HSE06 predicts that La3P2S (Immm, #71) has a calculated band gap of 0.00 eV. MS1 predicts that MgSn3 (I4/mmm, #139) (remark: doubtful) has a density of states within about 0.2 eV of the Fermi level of 0.503 states/eV per atom and a mean Fermi velocity of 10.27 10⁵ m/s. r²SCAN predicts that ordered Mg0.2Cd0.8O (I-4, #82) (-1.5% uniaxial strain along [001]) has a lowest optical phonon at the zone centre (negative if imaginary) of 80.30 cm⁻¹. HSE06 gives InAl2P3 (Imm2, #44) (at 3 GPa) a calculated band gap of 2.17 eV. r²SCAN predicts that Ga2GeTe (I-42d, #122) has a lattice constant a of 5.962 Å, a lattice constant c of 11.94 Å, a density of 5.317 g/cm³, a mean distance to the nearest neighbour of 2.515 Å, a shortest distance from Ga to its first shell of neighbours of 2.438 Å and a longest distance from Ga to its first shell of neighbours of 2.745 Å. r²SCAN predicts that RbAgSc2S4 (P-6m2) has a static dielectric constant of 20.2. PET-OMat-S (machine-learned potential) gives YCu4Al2 (I4/mmm, #139) a shear modulus (Hill average) of 55.27 GPa, a Young's modulus (Hill average) of 141.2 GPa, an elastic constant C11 of 193.5 GPa, an elastic constant C12 of 75.85 GPa, an elastic constant C13 of 48.13 GPa and an elastic constant C33 of 222.1 GPa. B3LYP gives wurtzite AlN (P63mc) (+2.25% shear strain between [0001] and [11-20]) a calculated smallest direct gap of 6.194 eV. Measurements on unstrained AlN (2H, P63mc) find a band gap of 6.2 eV (300 K). r²SCAN predicts that LaLu3S4F4 (Imm2, #44) has a static dielectric constant of 26.6. r²SCAN gives BaCaIrAgN (Imma, #74) (+1% biaxial strain in the (001) plane) a lattice constant a of 7.610 Å, a lattice constant b of 7.693 Å, a lattice constant c of 7.732 Å, a density of 7.212 g/cm³, a mean distance to the nearest neighbour of 2.520 Å and a shortest distance from Ag to its first shell of neighbours of 3.325 Å. r²SCAN gives SrInClBr2 (P21/m, #11) a lowest optical phonon at the zone centre (negative if imaginary) of 28.03 cm⁻¹, a mean electronic relative permittivity of 3.538 and a long-wavelength refractive index (mean over directions) of 1.881. MS-B86bl gives CoGe (Pnma, #62) (-3% biaxial strain in the (010) plane, other dimensions held) a density of states within about 0.2 eV of the Fermi level of 0.726 states/eV per atom. r²SCAN predicts that ordered TlAuSe1.5S0.5 (Amm2, #38) has a density of states within about 0.2 eV of the Fermi level of 0.051 states/eV per atom. PET-MAD-S 1.6 (machine-learned potential) predicts that Sc2Au2CuAg (I4/mmm) (remark: without LO-TO splitting) has a highest zone-center phonon frequency of 240 cm-1. HSE06 gives La3Au3Bi2SbH3 (R3) a calculated band gap of 0.52 eV. HSE06 gives MnPd5 (P-62m, #189) (+4.5% shear strain between [1-100] and [11-20]) (remark: not the ground state) a calculated band gap of 0.00 eV. HSE06 gives KBaV2O6 (Fm-3m, #225) a bulk modulus of 204 GPa. PBEsol predicts that CdAs2 (I4122, #98) (remark: without LO-TO splitting) has a highest zone-center phonon frequency of 253 cm-1. LDA gives ordered SrRu2Si1.5Ge0.5 (Amm2, #38) (at 10 GPa) a volume of 16.3 Å³/atom. LDA predicts that YAgSe2 (P-3m1) has a formation energy of -1.21 eV/atom. r²SCAN gives wurtz-stannite Ag2ZnSiS4 (+2% biaxial strain in the (001) plane) (remark: without LO-TO splitting) a highest zone-center phonon frequency of 518 cm-1. PBEsol gives NiIn2 (I4/mcm, #140) a lowest optical phonon at the zone centre (negative if imaginary) of 88.53 cm⁻¹. PET-OMat-S (machine-learned potential) predicts that Ti6Si2P (P-62m, #189) has a formation energy of -0.84 eV/atom. r2SCAN+rVV10 gives BaN2 (I4/mmm, #139) a volume of 18.1 Å³/atom. As measured, BaN2 (C2/c) has a volume of 18.39 Å³/atom (295 K, diffraction). BLYP gives Pd2NiSn (P4/mmm) a formation energy of -0.20 eV/atom. optB86b-vdW gives ordered Ga0.5Al0.5P0.25As0.75 (Amm2, #38) (remark: doubtful: it includes the strain energy of another functional's geometry) a formation energy of -0.42 eV/atom. HISS gives ZrMo2O8 (C2/c) (+1% uniaxial strain along [100]) a calculated smallest direct gap of 5.136 eV. r2SCAN+SOC predicts that ordered Mg0.6Hg0.4Te (R3m, #160) (remark: doubtful: it includes the strain energy of another functional's geometry) has a formation energy of -0.71 eV/atom. HISS gives BN (F-43m) (+1.2% uniaxial strain along [001]) a volume of 5.8 Å³/atom. As measured, unstrained BN (F-43m) has a volume of 5.91 Å³/atom (diffraction). r²SCAN gives half-Heusler LiZnP (at 6 GPa) a lattice constant a of 5.563 Å, a density of 3.985 g/cm³, a mean distance to the nearest neighbour of 2.409 Å, a shortest distance from Li to its first shell of neighbours of 2.409 Å, a longest distance from Li to its first shell of neighbours of 2.409 Å and a change in volume of -7.159 %. Experimentally, LiZnP (antifluorite type, F-43m) at ambient pressure has a = 5.78 Å. PBEsol predicts that SrMg2Zn2 (I4/mmm, #139) has a density of states within about 0.2 eV of the Fermi level of 0.600 states/eV per atom, a Drude plasma energy (mean over directions) of 6.364 eV, a Drude plasma energy (in the basal plane) of 6.346 eV, a Drude plasma energy (along c) of 6.402 eV, a resistivity times mean free path, ρλ (mean over directions) of 9.952 10⁻¹⁶ Ω m² and a resistivity times mean free path, ρλ (in the basal plane) of 9.650 10⁻¹⁶ Ω m². LDA predicts that Sc3Pd2Mg (P4/mmm, #123) has a density of states within about 0.2 eV of the Fermi level of 0.788 states/eV per atom.